1. ordered Zr0.5Ti0.5S3 (space group P2_1/m, no. 11): r²SCAN+rVV10 formation energy -1.28 eV per atom
2. Zr5Si3B (space group P6_3/mcm, no. 193): a learned potential, quasi-harmonic to first order, on a structure that the potential relaxed and DFT didn't thermal expansion along c at 300 K by a learned potential 10.8 10⁻⁶/K
3. double perovskite Cs2TlAgCl6: r²SCAN+rVV10 computed band gap 0.00 eV [expt.: band gap = 2.0 eV]
4. KLiSiF6 (space group F-43m, no. 216): r²SCAN+rVV10 lowest optical vibration at Γ 110 cm⁻¹, highest vibration at Γ, with the longitudinal shift 812 cm⁻¹
5. Tm2Cd2Zn15 (space group R-3m, no. 166): DFT-r2SCAN mean linear thermal expansion at 300 K in the full quasi-harmonic approximation by r2SCAN 21.4 10⁻⁶/K, share of the positive part of the expansion at 300 K that modes with a negative Grüneisen parameter cancel, by r2SCAN 0.0 %, product of Young's modulus and the square of r2SCAN's mean linear expansion at 300 K 49.2 J/(m³ K²)
6. YbPb2 (space group Cmmm, no. 65): DFT-r2SCAN volume 28.7 Å³ per atom
7. LaMo2B6 (space group Immm, no. 71): DFT-r2SCAN volume 10.7 Å³ per atom
8. BaSrAl2Si2 (space group Pmm2): isotropic Eliashberg theory in PBEsol superconducting temperature by isotropic Eliashberg theory 5.2 K
9. sodium metaborate (NaBO2) (space group Pnma, no. 62): DFT-HSE06 computed least direct gap 6.05 eV
10. Sn2F (space group P-3m1, no. 164): r²SCAN+rVV10 formation energy -1.08 eV per atom
11. rhombohedral lead phosphate: r²SCAN+rVV10 (remark: without LO-TO splitting) highest zone-center phonon frequency 1014 cm⁻¹
12. K2TlTaS4 (space group P21), no spin: r²SCAN+rVV10 formation energy -1.24 eV per atom